Simulation summary

Compound, Case, observed, Theory, E_vac − E_CBM [eV]
InP(110) slab, t_film = 8.4 Å, "electron affinity 4.4 eV ((110) face, derived from the photoelectric threshold)", r²SCAN, 3.93